Calculated properties

Within LDA+U, EuAgSeF (P4/nmm) is found to have a largest spin moment on one atom of 6.749 μB.

Within BEEF-vdW, Sn2GaFe3 (P6/mmm, no. 191) is found to have a largest spin moment on one atom of 2.070 μB.

H4NiO2Br2 (C2/m, no. 12) was studied in r²SCAN, where its largest spin moment on one atom equals 1.621 μB.

Cs2KMoF6 (Fm-3m) was studied in BEEF-vdW, where its largest spin moment on one atom equals 2.576 μB.

ZrMnCu2S4 (Fmm2, no. 42) was studied in BEEF-vdW, where its largest spin moment on one atom equals 4.173 μB.

Within optB88-vdW+U+SOC, MnTe (Cmc2_1, no. 36) (+2.4% biaxial strain in the (100) plane, other dimensions held) is found to have a largest spin moment on one atom of 4.518 μB and a largest orbital moment on one atom, in size of 0.016 μB. In the lab, unstrained MnTe (NiAs type, P63/mmc) shows an ordered moment of 5 μB (for Mn).

Ga2CrSe4 (P-3m1, no. 164) was studied in HSE06, where its largest spin moment on one atom equals 3.731 μB.

Within HSE06, FeK2GeTe4 (I-42m, no. 121) (-1% uniaxial strain along [001]) (remark: doubtful: the cell isn't fully relaxed) is found to have a largest spin moment on one atom of 3.578 μB, an energy relative to the unstrained cell of 0.051 meV/atom and a uniaxial stress, positive in tension of -0.461 GPa.

Within HSE03, AlRuLa2O6 (R-3, no. 148) is found to have a largest spin moment on one atom of 0.814 μB.

Within TASK, RuLaBa2O6 (P-1, no. 2) (+1% biaxial strain in the (100) plane) (remark: not the ground state) is found to have a largest spin moment on one atom of 2.177 μB. In experiments on unstrained RuLaBa2O6 (P-1), the ordered moment is 1.96 μB (powder, for Ru, neutron diffraction).

Within Hartree-Fock, Ni2SiO4 spinel (-0.8% biaxial strain in the (110) plane) is found to have a largest spin moment on one atom of 1.901 μB, an energy relative to the unstrained cell of 1.699 meV/atom and a mean in-plane stress, positive in tension of -3.580 GPa. Measurements on unstrained Ni2SiO4 (Pnma) find an ordered moment of 2.03 μB (for Ni, 2 K, neutron powder diffraction).

Within HSE06, Ga3AlCu2O8 (R-3m, no. 166) is found to have a largest spin moment on one atom of 0.795 μB.

Within rVV10, NiO2F2 (P-1, no. 2) (on the lattice of PdO2F2) is found to have a largest spin moment on one atom of 0.649 μB.

FeLaF6 (Fm-3m, no. 225) (+0.8% biaxial strain in the (110) plane) was studied in GGA-PBEsol, where its largest spin moment on one atom equals 4.062 μB, its energy relative to the unstrained cell equals 0.893 meV/atom and its mean in-plane stress, positive in tension equals 0.922 GPa.

Within LDA+U, MnO (Cmc2_1, no. 36) (-2% biaxial strain in the (001) plane) is found to have a largest spin moment on one atom of 4.438 μB, an energy relative to the unstrained cell of 4.355 meV/atom and a mean in-plane stress, positive in tension of -2.661 GPa. Experimentally, unstrained MnO (phase not stated) has an ordered moment of 4.58 μB (for Mn, type-II antiferromagnetic phase).

CrRbS2 (R3m, no. 160) (+1% biaxial strain in the (10-10) plane) was studied in r²SCAN, where its largest spin moment on one atom equals 2.988 μB, its energy relative to the unstrained cell equals 1.663 meV/atom and its mean in-plane stress, positive in tension equals 1.214 GPa.

Within BLYP, AuCrSc2C (P4/mmm, no. 123) (at 4 GPa) (remark: doubtful: differences from other cells or methods may come from unequal k-meshes, smearings or other settings) is found to have a largest spin moment on one atom of 2.213 μB.

NiWO4 (P2/c) (+0.75% biaxial strain in the (010) plane) was studied in r²SCAN (remark: not the ground state), where its largest spin moment on one atom equals 1.681 μB, its energy relative to the unstrained cell equals 1.084 meV/atom and its mean in-plane stress, positive in tension equals 2.171 GPa. When NiWO4 (P2/c) is measured, the ordered moment is 2.25 μB (for Ni, by neutron diffraction, on a single crystal).

InRuBa2O6 (Fm-3m, no. 225) was studied in PBEsol+U (remark: not the ground state), where its largest spin moment on one atom equals 1.888 μB.

Within r2SCAN+rVV10, CoFeBa4O6 (C2/m, no. 12) is found to have a largest spin moment on one atom of 3.301 μB.

Ag3AuTi2 (P4mm, no. 99) (on the lattice of Sc2AuAg3) was studied in HSEsol, where its largest spin moment on one atom equals 0.782 μB.

CaVBr5Cl (P1) was studied in r²SCAN, where its largest spin moment on one atom equals 1.071 μB.

Within r²SCAN, RhSc4Mg3 (P4/mmm, no. 123) (remark: doubtful) is found to have a largest spin moment on one atom of 0.230 μB.

RhBaAsO6 (P312, no. 149) (on the lattice of BaRhSbO6) was studied in HISS, where its largest spin moment on one atom equals 1.123 μB.

Rb2VMnF6 (Fm-3m) was studied in SCAN+rVV10, where its largest spin moment on one atom equals 4.580 μB.

Within HISS, CoSc (Pm-3m, no. 221) is found to have a largest spin moment on one atom of 1.570 μB.

ilmenite-type MnGeO3 was studied in PBEsol+SOC, where its largest spin moment on one atom equals 4.388 μB and its largest orbital moment on one atom, in size equals 0.001 μB. Experiment gives it an ordered moment of 4.6 μB (for Mn, at 4.2 K, by neutron diffraction, on a powder).

Zn5NiO6 (C2/m) was studied in WC, where its largest spin moment on one atom equals 1.536 μB.

Within LDA+U, CuSiO3 (Pmma) (+3% uniaxial strain along [010]) (remark: not the ground state) is found to have a largest spin moment on one atom of 0.701 μB.

wolframite-type MoNiO4 (+2.4% uniaxial strain along [100], other dimensions held) was studied in GGA-PBEsol (remark: not the ground state), where its largest spin moment on one atom equals 1.496 μB, its energy relative to the unstrained cell equals 4.139 meV/atom and its uniaxial stress, positive in tension equals 5.317 GPa. In the lab, unstrained MoNiO4 (C2/m) shows an ordered moment of 1.45 μB (for Ni, 1.5 K, neutron powder diffraction).

VBr2 (P-3m1) was studied in DD-r2SCANH, where its largest spin moment on one atom equals 2.742 μB.

Within r²SCAN, stannite CoCu2GeSe4 (on the lattice of Cu2CoSnSe4) is found to have a largest spin moment on one atom of 2.176 μB.